vdW-DF-cx predicts that the YFe<sub>2</sub>B<sub>2</sub> (100) surface (I4/mmm, #139) (film 5.4 angstroms in thickness) has a net spin moment of 0.5 Bohr magnetons per atom.
DFT (PBE) predicts that the (100) surface of MgCu2O3 (Pmmn) (8.1 Å film) has a net spin moment of 0.0 Bohr magnetons per atom.
DFT (PBE) gives the CoAg (11-20) surface (P-6m2, #187) (film 5.4 angstroms in thickness) a net spin moment of 0.9 Bohr magnetons per atom.
HSE06 hybrid DFT predicts that a (110)-cut slab of EuO (europium monoxide) (with a thickness of about 9 Å) has a net spin moment of 3.5 Bohr magnetons per atom.
DFT (PBEsol) predicts that the Co<sub>2</sub>Pd (11-20) surface (P-3m1, #164) (film 3.8 angstroms in thickness) has a net spin moment of 1.3 Bohr magnetons per atom.
revTPSS gives BaSrTiVO6 (Pmmm) (remark: doubtful: the smearing may have much effect on the result) a net spin moment of 0.1 Bohr magnetons per atom.
DFT (PBEsol) predicts that γ′-TiCo<sub>3</sub> has a net spin moment of 0.6 Bohr magnetons per atom.
r2SCAN meta-GGA gives Mn<sub>3</sub>As<sub>2</sub> (C2/m, #12) a net spin moment of 1.7 Bohr magnetons per atom. In the lab, it shows a net moment of 0.198 μB/atom (in a field of 10 kOe, at a low temperature, by magnetometry, on a powder).
PBE+D2 gives RhCo (R-3m, #166) a net spin moment of 1.1 Bohr magnetons per atom.
r2SCAN meta-GGA predicts that the B2 CoFe (110) surface (film 11.9 angstroms in thickness) has a net spin moment of 2.3 Bohr magnetons per atom.
RPBE gives the bcc iron (110) surface (Im-3m, #229) (film 7.9 angstroms in thickness) a net spin moment of 2.4 Bohr magnetons per atom.
DFT (PBE) gives the CoCu<sub>2</sub> (111) surface (Fm-3m, #225) (film 9.6 angstroms in thickness) (remark: doubtful: the cells may differ in a second way, such as a distortion that only some of them made, so their differences needn't come from the stated change) a net spin moment of 0.6 Bohr magnetons per atom.
DFT (PBEsol) gives Co<sub>3</sub>NiPtCu<sub>3</sub>Al<sub>8</sub> (Pmm2, #25) a net spin moment of 0.1 Bohr magnetons per atom.
DFT (PBEsol) gives the (11-20) surface of CoAl2 (P-3m1) (5.5 Å film) a net spin moment of 0.3 Bohr magnetons per atom.
LAK predicts that perovskite calcium manganite (Pnma, #62) (remark: not the ground state) has a net spin moment of 0.6 Bohr magnetons per atom.
r2SCAN meta-GGA gives the CrNiTe<sub>2</sub> (11-20) surface (P-3m1, #164) (film 4.0 angstroms in thickness) (remark: doubtful) a net spin moment of 0.5 Bohr magnetons per atom.